First-principles data

At the MACE-MPA-0 (machine-learned potential) level, rhombohedral Li2 O6 Os1 V1 [No. 146] shows a shear modulus (Hill average) of 67.77 GPa, a Young's modulus (Hill average) of 172.7 GPa, an elastic constant C11 of 216.5 GPa, an elastic constant C12 of 78.78 GPa, an elastic constant C13 of 89.48 GPa and an elastic constant C33 of 197.0 GPa. At the PET-OMAD-S (machine-learned potential) level, tetragonal B1 N4 Sc2 Y1 [No. 139] shows a shear modulus (Hill average) of 76.37 GPa, a Young's modulus (Hill average) of 197.6 GPa, an elastic constant C11 of 244.7 GPa, an elastic constant C12 of 42.28 GPa, an elastic constant C13 of 97.10 GPa and an elastic constant C33 of 647.5 GPa. At the MACE-MPA-0 (machine-learned potential) level, wurtzite ZnS [P63mc] (started as wurtzite) shows a shear modulus (Hill average) of 30.84 GPa, a Young's modulus (Hill average) of 80.43 GPa and an energy relative to the R3m structure of 1.81 meV/atom. Experiment gives it a shear modulus of 33.3 GPa (single crystal) and a Young's modulus of 87.3 GPa (single crystal). According to SevenNet-0 (machine-learned potential), hexagonal C2 Si1 Ta1 [No. 186] (remark: doubtful: it relaxed to a cell whose proportions differ from the given one's by over 8%) has a shear modulus (Hill average) of 62.43 GPa, a Young's modulus (Hill average) of 168.5 GPa, an elastic constant C11 of 284.8 GPa, an elastic constant C12 of 136.4 GPa, an elastic constant C13 of 159.4 GPa and an elastic constant C33 of 213.4 GPa.